Computed values

MgO in Fm-3m, (110) surface, 14.9 Å film | GGA-PBE (remark: doubtful: it includes the strain energy of another functional's geometry) | surface formation energy 2.33 J/m2; vs expt.: MgO (Fm-3m): mean surface energy = 1 J/m² (298 K, in vacuum or inert gas)
ordered W0.5Mo0.5Se2 in P-3m1, No. 164, phosphorus substitutional on selenium (P_Se) (site 1 of 4), 1 of 24 replaced | PBE+D3(BJ) (remark: doubtful) | computed largest spacing between adjacent energy levels near the Fermi level 0.277 eV; vs expt.: W0.5Mo0.5Se2 (monolayer, P63/mmc): optical gap = 1.57 eV (monolayer, 300 K, photoluminescence)
BiSb3Te6 in Cm, sheet, 2 layers | PBE+D3(BJ) | computed smallest direct gap 0.302 eV; vs expt.: bulk BiSb3Te6 (alloy, R-3m): band gap = 0.17 eV (FTIR absorption edge)
Y2AsBr3 in P4/mmm | GGA-PBEsol | lattice parameter a 5.673 Å | lattice constant c 5.521 Å | ρ 4.603 g cm⁻³ | nearest-neighbor distance averaged over all atoms 2.786 Å | avg. distance from Y to its 6 NNs 2.811 Å
Hg2P3Cl in C2/c, No. 15, (001) surface plane, 15.0 Å thick film | GGA-PBEsol (remark: doubtful: a missing or small moment may come from starting with too little spin, or none) | E_vac − EF 5.12 eV
Ni3Al4 in C2/m, No. 12, (001) surface plane, 18.6 Å thick film | MEAM (force field) | surface formation energy 1.86 J/m2
ordered MoS1.5Te0.5 in P21/m, No. 11, nanosheet, number of layers: 2 | LDA (VWN) | computed smallest direct gap 1.272 eV
W3MoS2Se6 in P3m1, No. 156, neutral sulfur on the selenium site (S_Se) (site 3 of 6), 36-atom simulation cell, with respect to the elemental phases | PBE+D3(BJ) | formation energy E_f -0.62 eV
MgScPtSi in P63mc, No. 186, (10-10) surface plane, 7.5 Å thick film | GGA-PBEsol | computed VBM–CBM gap 0.00 eV
MgSe, (11-20) film, about 8 Å thick, with Te for the outermost Se | HSE | computed smallest direct gap 3.575 eV
matlockite-type praseodymium oxide chloride | GGA-PBE | volume 18.8 A^3/atom; vs expt.: volume = 18.63 Å³/atom (diffraction)
In2GaAlN4 in P3m1, No. 156, (11-20) surface plane, 5.1 Å thick film | LDA (remark: doubtful: it includes the strain energy of another functional's geometry) | surface formation energy 1.76 J/m2
CoNi3Si8 in Pm-3m, No. 221, zinc substitutional on nickel (Zn_Ni), 1 of 6 replaced | GGA-PBE | electronic density of states near the Fermi level (within about 0.4 eV) 0.273 states/eV per atom
ordered GeS0.5Se0.5 in P21/m, No. 11 | optB86b-vdW | direction-averaged hole mass mh (harmonic mean) 0.407 m_e
Ti in Fm-3m, (110) surface, 10.0 Å film | r²SCAN | E_vac − EF 3.26 eV; vs expt.: Ti (P63/mmc): work function = 4.33 eV (clean surface in vacuum)
VWN2 in Pmm2, No. 25, niobium substitutional on vanadium (Nb_V), 1 of 8 replaced | AM05 | electronic density of states near the Fermi level (within about 0.4 eV) 0.433 states/eV per atom
bismuth oxyselenide in I4/mmm, No. 139, (101) surface plane, 11.1 Å thick film | GGA-PBEsol | surface formation energy 0.50 J/m2
carbon in Fd-3m, No. 227, (111) surface plane, H-terminated 8.2 Å slab | GGA-PBE (remark: doubtful) | computed VBM–CBM gap 3.85 eV; vs expt.: bulk C (diamond, Fd-3m): band gap = 5.3 eV (298 K)
CuAu-ordered InGaSb2 in P-4m2 | PET-OMAD-S (machine-learned potential) | volume 31.5 A^3/atom
ordered AlP0.5Sb0.5 in P-4m2, No. 115 | GGA-PBE | lattice parameter a 4.137 Å | lattice constant c 5.875 Å
ordered Sn0.5Ge0.5Se in P21/m, No. 11, nanosheet, number of layers: 2 | rev-vdW-DF2 | cleavage energy 0.48 J/m2
ordered Si0.5Sn0.5 in P-6m2, No. 187 | GGA-PBEsol | volume 26.8 A^3/atom
ordered In0.5Al0.5N in I-42d, No. 122, (110) surface plane, 5.0 Å thick film | GGA-PBE | VBM depth below vacuum 4.99 eV
TiNbCo4 in F-43m, No. 216, neutral niobium on the cobalt site (Nb_Co), 24-atom simulation cell, with respect to the elemental phases | GGA-PBE | formation energy E_f 0.82 eV
Pb2AlTaO6 in P4/mmm | GGA-PBEsol | volume 12.2 A^3/atom
Bi8Te3Se3 in C2/m | LDA | volume 31.2 A^3/atom
Hf2TiN3 in Immm, No. 71, (001) surface plane, 9.4 Å thick film | GGA-PBEsol | electronic density of states near the Fermi level (within about 0.2 eV) 0.539 states/eV per atom
B6P4SbAs in C222, No. 21 | GGA-PBEsol | empirically predicted hardness HV 20.66 GPa | longitudinal acoustic velocity (polycrystalline average) 8.954 km s⁻¹ | transverse elastic wave velocity in the polycrystal 5.738 km s⁻¹ | Debye temperature ΘD from the average sound velocity 801.5 K
ZrCuSi2 in P4/nmm, (100) surface, 7.4 Å film | GGA-PBE (remark: doubtful) | electronic density of states near the Fermi level (within about 0.2 eV) 0.555 states/eV per atom
SrCuO2 in Cmcm, No. 63 | PBE+D3(BJ) | volume 14.6 A^3/atom
HfMoO5 in Pmn21, No. 31, (100) surface plane, 9.6 Å thick film | PBE0@PBE | computed VBM–CBM gap 3.95 eV
Ba2Sr2HfZr3O12 in P-1, No. 2 | r²SCAN (remark: doubtful) | direction-averaged hole mass mh (harmonic mean) 2.038 m_e